First-principles data

Within LDA, V(Al)⁰ (next to 3 As and 1 Sb) in GaAlAsSb [P3m1] (36-atom cell, from the pure elements) (remark: doubtful: it includes the strain energy of another functional's geometry) is found to have a formation energy of 3.46 eV.
Within vdW-DF-cx, B2 PtAl(110) surface [Pm3̄m] (6.5 Å film) is found to have a vacuum work function of 4.91 eV.
Within HSE06, the (100) surface of In3Al2P4As [Imm2] (8.1 Å film) is found to have a nearest-neighbor distance averaged over all atoms of 2.431 angstrom, a film thickness (nucleus to nucleus) of 6.691 angstrom and a shortest interatomic distance of 2.336 angstrom.
Within PBEsol, the (10-10) surface of NaClF2 [R-3m] (5.4 Å film) is found to have an E_surf of 0.30 J m⁻².
An ultrathin sheet of HfPt₃S₈ (hafnium platinum sulfide) [C2/m] (1 layer) was studied in HSE06+D3, where its electron effective mass equals 0.33 m₀.
V(Si)⁰ in Ca₂Ir₃Si (calcium iridium silicide) [R3̄m] (24-atom cell) was studied in r2SCAN, where its mean radial displacement of the defect's first coordination shell (positive outward) equals 0.110 angstrom and its largest host-atom relaxation distance equals 0.191 angstrom.
Mn(V) in MgVGaO₄ (magnesium vanadium gallium oxide) [Imma] (1 in 4) was studied in r2SCAN (remark: doubtful: the cells may differ in a second way, such as a distortion that only some of them made, so their differences needn't come from the stated change), where its density of electronic states g(E) within roughly 0.4 eV on either side of the Fermi level equals 0.126 states/eV per atom.
Within r2SCAN, rock-salt HgS [Fm-3m] is found to have a volume per atom of 21.1 Å³/atom. When HgS (F-43m) is measured, the volume is 25.05 Å³/atom (diffraction).
Within r²SCAN+SOC, Ti₂Te (titanium telluride) [I4/mmm] is found to have a density of electronic states g(E) within roughly 0.4 eV on either side of the Fermi level of 0.806 states/eV per atom.
Sr₃PtPd₈ intermetallic [C2/m] was studied in OFR2, where its density of electronic states g(E) within roughly 0.4 eV on either side of the Fermi level equals 0.636 states/eV per atom.
The (100) surface of Zr₂PdZn₂ intermetallic [P4/mbm] (10.0 Å film) was studied in PBEsol, where its density of electronic states g(E) within roughly 0.2 eV on either side of the Fermi level equals 0.803 states/eV per atom.
Pd substituting for Ru (next to 3 Al, 1 Co, 7 Cu and 3 Ru) in Ru2CoCu4Al [R3m] (1 in 8) was studied in PBEsol, where its density of electronic states g(E) within roughly 0.4 eV on either side of the Fermi level equals 0.735 states/eV per atom, its electron spin polarization in an energy window around E_F equals -14.48 %, its M_tot per cell equals 8.822 μB and its max. atomic spin moment m_s equals 1.627 μB.
Within PBEsol, In substituting for Al (site 1 of 3) in Pd13Al9 [P-3m1] (1 in 18) is found to have a substitutional energy of 0.83 eV.
Within PBEsol, fcc Ni is found to have a density of electronic states g(E) within roughly 0.4 eV on either side of the Fermi level of 1.502 states/eV per atom, an electron spin polarization in an energy window around E_F of -67.08 % and a max. atomic spin moment m_s of 0.644 μB. Measurements on it find an ordered moment of 0.62 μB (for Ni, neutron scattering).
V(Si)⁰ (site 3 of 9) in Sn₂GeSi₉ [P3m1] (48-atom cell, from the pure elements) was studied in LDA (remark: doubtful: it includes the strain energy of another functional's geometry), where its formation energy equals 1.65 eV.
Within HSE06, In₄GaAs₅ (indium gallium arsenide) [I4/m] is found to have a theoretical energy gap of 0.00 eV. In the lab, Ga0.2In0.8As (alloy, F-43m) shows a band gap of 0.51 eV (film, 300 K, direct; epitaxial single crystal on (100) GaAs, n = 1e17-1e18 cm-3, electroreflectance).